| Crystal | Symmetry | Case | Method | Remark | Calculated VBM–CBM gap [eV] | measured |
|---|---|---|---|---|---|---|
| rubidium tetrachloroaurate | C2/c, monoclinic | r2SCAN+rVV10 optimized structure | G0W0@r²SCAN, plus r²SCAN's shift by spin-orbit coupling | - | 4.2 | optical gap = 2.37 eV (layered ABX4 type, monoclinic, powder absorption spectroscopy) |
| copper(I) azide | I41/a, tetragonal | at the r2SCAN geometry | DFT-HSE06 | - | 2.3 | band gap = 4.17 eV |
| pseudo-hollandite Cr5TlSe8 | - | - | BEEF-vdW | - | 0.1 | - |
| alpha-antimony(III) telluride | - | - | DFT (LDA) | - | 0.0 | band gap = 0.28 eV |
| orthorhombic perovskite lanthanum gallate | - | - | DFT-PBEsol | - | 3.6 | band gap = 4.4 eV |
| rock-salt holmium nitride | - | at the r2SCAN geometry | DFT-HSE06 | 4f levels left out | 0.9 | HoN (Fm-3m): smallest direct gap = 1.48 eV (film, optical spectroscopy) |
| Nb2Cs3AsSe11 | Cc, monoclinic | r2SCAN+rVV10 optimized structure | r²SCANh | - | 1.9 | - |
| NaYTe4O10 | P42/nbc | - | r²SCAN+D3 | - | 3.8 | - |
| CdEuGeS4 | Ama2, orthorhombic | at the r2SCAN geometry | LC-ωPBE | - | 7.2 | band gap = 2.5 eV |
| chalcopyrite silver indium sulfide | - | - | HSEsol | - | 1.4 | band gap = 1.87 eV (300 K) |
| Ba2V4Te3O18 | C2/c | on the r2SCAN structure | HSE06 with spin-orbit coupling | - | 4.2 | - |
| beta-Ga2Se3 | Cc | on the r2SCAN structure | B3LYP | - | 2.4 | band gap = 1.98 eV (β, 300 K, electrical) |
| potassium ferrite | Pbca, orthorhombic | - | HSE06+D3 | - | 4.8 | - |
| YCd4O10B3 | Cm, monoclinic | at the r2SCAN geometry | r²SCANh | - | 3.5 | - |
| cubic nickel(II) oxide | - | - | DFT-PBE | - | 0.9 | band gap = 3.7 eV (rock salt) |
| spinel tin nitride | Fd-3m, cubic | - | r²SCAN+D4 | - | 1.0 | band gap = 1.55 eV (γ, spinel) |